First-principles data

PBE run on Pt2Ni2GeSi3 in Pm finished: cell parameter a = 5.451 Å, unit cell dimension b = 3.502 Å, c lattice constant = 5.943 Å, crystallographic density Dx = 9.726 g cm⁻³, nearest-neighbor distance averaged over all atoms = 2.350 Å, lattice parameter β (conventional cell) = 90.37 degrees
PBE run on GaAlO3 in R-3, at 12 GPa finished: cell parameter a = 4.858 Å, c lattice constant = 13.15 Å, crystallographic density Dx = 5.362 g cm⁻³, nearest-neighbor distance averaged over all atoms = 1.868 Å, shortest Ga–neighbor distance in the first coordination shell = 1.906 Å, first-shell Ga bond distance (max.) = 2.090 Å
MACE-MPA-0 (machine-learned potential) run on ThHg2 in P63/mmc (remark: doubtful: it relaxed to a cell whose proportions differ from the given one's by over 8%) finished: bulk modulus B0 = 76 GPa
SevenNet-l3i5+D3(BJ) (machine-learned potential) run on cubic potassium tantalum oxide finished: ΔHf = -2.74 eV atom⁻¹ [measured: formation enthalpy -1408 kJ/mol (perovskite, powder, calorimetry)]
PBE run on In7As2Sb5 in R3m finished: volume = 34.5 Å^3/atom
LAK run on Ba2HfZrO6 in P4/mmm (remark: doubtful: it includes the strain energy of another functional's geometry) finished: ΔHf = -3.71 eV atom⁻¹
PBEsol run on ScBN2 in P4/mmm finished: mean Fermi velocity ⟨vF⟩ = 4.715 10⁵ m/s
PBE+D3(BJ) run on In3GaP4 in P-43m finished: VRH Poisson's ratio = 0.285, empirical Vickers hardness estimate = 5.331 GPa, longitudinal wave speed cL in a polycrystal = 5.045 km s⁻¹, polycrystalline shear wave velocity = 2.765 km s⁻¹, Debye temperature from elastic wave velocities = 317.4 K
PBE+U run on titanium(IV) oxide (TiO2) in Fd-3m, (001) plane strained biaxially by +2.4% finished: volume = 25.9 Å^3/atom [measured: unstrained TiO2 (P42/mnm): volume 10.41 Å³/atom (diffraction)]
PBE run on Ta2TiVC4 in P2/m finished: density of electronic states g(E) within roughly 0.2 eV on either side of the Fermi level = 0.408 states/eV per atom
GLLB-SC run on Ge4S2SeTe in Pm, (001) plane strained biaxially by +2% finished: me* = 0.21 m_0
PBEsol run on Zr6Co7Al16 in Fm-3m, +0.5% uniaxial strain along [001] finished: density of electronic states g(E) within roughly 0.4 eV on either side of the Fermi level = 0.699 states/eV per atom, elastic strain energy = -0.879 meV per atom, uniaxial tensile stress (negative in compression) = -0.627 GPa
LDA run on ZrTiCu2 in Cm, +1% uniaxial strain along [001], other dimensions held finished: total magnetic moment per atom = 0.00 μB per atom
r2SCAN run on SrCrBO4 in Ccc2 finished: total magnetic moment per atom = 0.43 μB per atom
PET-OMAD-S (machine-learned potential) run on InAl2As2Sb in Imm2 finished: Hill shear modulus = 27.28 GPa, Young's modulus (Voigt–Reuss–Hill average) = 70.43 GPa
rigid-ion Morse (force field) run on BaTiO3 in Amm2, -0.8% biaxial strain in the (001) plane (remark: doubtful) finished: elastic strain energy = 1.816 meV per atom, mean in-plane normal stress in the tension-positive convention = -2.873 GPa
PBEsol run on ScInN2 in R-3m, (0001) plane strained biaxially by +1% finished: cell parameter a = 3.266 Å, c lattice constant = 31.21 Å, crystallographic density Dx = 6.488 g cm⁻³, nearest-neighbor distance averaged over all atoms = 2.277 Å, shortest N–neighbor distance in the first coordination shell = 2.245 Å, first-shell N bond distance (max.) = 2.323 Å
PET-OMat-S (machine-learned potential) run on InBeP in P4/nmm finished: volume = 19.1 Å^3/atom
PBEsol run on lithium metatantalate (LiTaO3) in Cmcm, (100) plane strained biaxially by -2% finished: volume = 13.7 Å^3/atom [measured: unstrained LiTaO3 (R3c): volume 10.57 Å³/atom (293 K, diffraction)]
Stillinger-Weber (force field) run on CdHg4Te5 in I-4m2, (100) plane strained biaxially by -0.75% finished: elastic strain energy = 0.794 meV per atom, mean in-plane normal stress in the tension-positive convention = -0.502 GPa
PBEsol run on Bi2Se in P-3m1, (10-10) plane strained biaxially by -1.2% finished: elastic strain energy = 2.262 meV per atom, mean in-plane normal stress in the tension-positive convention = -0.824 GPa
PBE run on AgCuO in Cmme (remark: doubtful: it includes the strain energy of another functional's geometry) finished: ΔHf = -0.23 eV atom⁻¹
MACE-MPA-0 (machine-learned potential) run on Rh2Cu in I4/mcm, +1% biaxial strain in the (100) plane finished: volume = 13.7 Å^3/atom
PBE+U run on NaEu2AlP3 in C2/m finished: volume = 23.6 Å^3/atom